DFT results

Calculations on the monoclinic Fe2Co3Pt4(001) surface in C2/m (t_film = 22.5 Å) with DFT (LDA) (remark: doubtful: it includes the strain energy of another functional's geometry) yield a surface energy σ of 3.2 J/m2.
Calculations on triclinic Ba8Rh2AsP in P-1 with optPBE-vdW (remark: doubtful: it includes the strain energy of another functional's geometry) yield an enthalpy of formation of -0.6 eV atom⁻¹.
With DFT-r2SCAN, we obtain for the Heusler Co2MnGa(110) surface in Fm-3m (t_film = 4.0 Å) a D(E) averaged from about 0.2 eV below to about 0.2 eV above EF of 0.823 states/eV per atom, a spin polarisation in the vicinity of the Fermi level of -46.68 % and a max. atomic spin moment ms of 3.706 Bohr magnetons.
With DFT-r2SCAN, we obtain for the orthorhombic Sr2IrAuIn4(010) surface in Amm2 (t_film = 9.0 Å) a mean NN distance of 2.831 Å, an extent of the slab's atomic coordinates along the surface normal of 7.013 Å and a minimum nearest-neighbour distance of 2.695 Å.
With PBEsol+DMFT, we obtain for a chromium-for-tantalum substitution in thoreaulite (Ta2SnO6) (1-in-8 replacement) a largest lasting magnetic moment of any d shell in the paramagnetic regime of 2.684 Bohr magnetons and a maximum instantaneous local moment of a d shell of 2.928 Bohr magnetons.
Calculations on a chlorine-for-carbon substitution (site 3 of 3) in trigonal Ti4Cr2C3N3 in P3m1 (1-in-12 replacement) with DFT-r2SCAN yield a D(E) averaged from about 0.4 eV below to about 0.4 eV above EF of 0.260 states/eV per atom, a spin polarisation in the vicinity of the Fermi level of -20.96 %, a total spin moment ms of the cell of 14.31 Bohr magnetons and a max. atomic spin moment ms of 2.695 Bohr magnetons.
Calculations on a chromium-for-gallium substitution in 2H β-GaSe (1-in-16 replacement) with PBEsol+DMFT yield a largest lasting magnetic moment of any d shell in the paramagnetic regime of 3.753 Bohr magnetons and a maximum instantaneous local moment of a d shell of 3.931 Bohr magnetons.
With DFT-HSE06, we obtain for tetragonal Pt5AgSi in P4/mmm a D(E) averaged from about 0.4 eV below to about 0.4 eV above EF of 0.540 states/eV per atom.
Calculations on a tin-for-arsenic substitution in tetragonal Ba2As in I4/mmm (1-in-10 replacement) with OFR2 yield a D(E) averaged from about 0.4 eV below to about 0.4 eV above EF of 0.510 states/eV per atom.
With HISS, we obtain for the (110) surface of V3W2Al in P4/mmm (8.8 Å film) (remark: doubtful: it includes the strain energy of another functional's geometry) a surface energy σ of 3.0 J/m2.
Calculations on a sheet of 14H-PbI2 in P3m1 (2 layers) with rVV10 yield a computed VBM–CBM gap of 2.3 eV. In experiments on PbI2 (R-3m), the band gap is 2.8 eV (film, 2 layers, scanning tunnelling spectroscopy).
With TASK, we obtain for a neutral strontium monovacancy (site 2 of 2) in orthorhombic Sr4FeSbO8 in Cmmm (supercell size: 28 atoms) (remark: not the ground state) a total spin moment ms of the cell of 7.999 Bohr magnetons and a max. atomic spin moment ms of 3.607 Bohr magnetons.
Calculations on the orthorhombic TaMo(001) surface in Pmmm (t_film = 11.4 Å) with DFT-HSE06 yield a WF of 4.9 eV.
With DFT-PBEsol, we obtain for a neutral arsenic monovacancy in orthorhombic Y5Ni2As in Fmmm (supercell size: 32 atoms) a D(E) averaged from about 0.4 eV below to about 0.4 eV above EF of 0.956 states/eV per atom.
Calculations on a neutral cadmium monovacancy (site 2 of 5) in trigonal Cd5ZnS3Se3 in P3m1 (pure-element reservoirs, 36-atom supercell) with DFT (LDA) (remark: doubtful: it includes the strain energy of another functional's geometry) yield a formation energy of 3.6 eV.
Calculations on the rhombohedral BaAu2Sn(10-10) surface in R-3m (t_film = 8.2 Å) with DFT-PBEsol yield a surface energy σ of 0.7 J/m2.